Simulation summary

ScTiN2 [P4/mmm] (on the lattice of ScZrN2) was studied in DFT-PBEsol, where its calculated band gap equals 0.00 eV. Within DFT-r2SCAN, V₂FePtNi₄Pd₄ [P1] is found to have a calculated band gap of 0.00 eV. Within B1WC, Cd5HgS3TeSe2 [Cm] is found to have a calculated band gap of 1.01 eV. FeCoPt₆ [I4/mmm] was studied in DFT-r2SCAN, where its calculated band gap equals 0.00 eV. Within HISS, Ni₄AgSn₂Sb [I4/mmm] is found to have a calculated band gap of 0.00 eV. Within DD-PBE0, HfAl₂F₈ [C2/m] (-2% (010) biaxial strain) is found to have a calculated band gap of 5.74 eV. Within GW (G₀W₀@r²SCAN), Cd5ZnSSe5 [P3m1] (-1% biaxial strain in the (0001) plane) is found to have a calculated band gap of 1.56 eV. Within DFT-r2SCAN, CdPbTe2 [P4/mmm] is found to have a calculated band gap of 0.00 eV. Cs₂Rb₂HgSb₂ [R-3m] (-2% (0001) biaxial strain) was studied in DFT-HSE06, where its calculated band gap equals 1.29 eV. Within CAM-B3LYP, C5H3ClN2O2 [P1] is found to have a calculated band gap of 6.63 eV. Measurements on Li (bcc, Im-3m) find a band gap of 0 eV (a metal, no gap). Within GW (G₀W₀@PBE), face-centered cubic elemental lithium is found to have a calculated band gap of 0.00 eV. In₃Ag₂Co₂Sb₃ [P3m1] (under uniaxial strain of -1.2% in the [1-100] direction) was studied in rVV10, where its calculated band gap equals 0.00 eV. Within DFT-HSE06, PbNb₆S₁₆ [Amm2] (under 4 GPa) is found to have a calculated band gap of 0.00 eV. Within DFT-r2SCAN, Pt₈SeS₇ [P1] (under uniaxial strain of -1.6% in the [010] direction) is found to have a calculated band gap of 0.27 eV. In3BAs2Sb2 [P3m1] was studied in DFT-HSE06, where its calculated band gap equals 0.00 eV. Ti₆Nb₃FeRu₂ [Cmmm] (under uniaxial strain of -4.5% in the [100] direction) was studied in HISS, where its calculated band gap equals 0.00 eV. Within r²SCAN+rVV10, Ba₂NiAg₃Si₂ [P3m1] (using the Ba₂NiCu₃Si₂ cell parameters) is found to have a calculated band gap of 0.00 eV. Within DFT-r2SCAN, CdAl2O4 [Imma] (+4.5% biaxial strain in the (001) plane) is found to have a calculated band gap of 2.42 eV. Experimentally, BaZrN2 (P4/nmm) has a band gap of 1.97 eV (polycrystal, optical absorption edge). BaZrN2 [I-42d] was studied in DFT (LDA), where its calculated band gap equals 2.09 eV. Within DFT (LDA), uranium difluoride dioxide (UO₂F₂) [R-3m] is found to have a calculated band gap of 2.18 eV. ZrW₄Se₁₀ [P-3m1] was studied in DFT-HSE06, where its calculated band gap equals 0.00 eV. Rb₂I₃BrF₂ [I4mm] was studied in N12, where its calculated band gap equals 1.22 eV. Within rev-vdW-DF2, HfTiAsSb [P6₃mc] is found to have a calculated band gap of 0.00 eV. Within DFT-HSE06, In₄GaN₄Bi [R3m] is found to have a calculated band gap of 0.00 eV.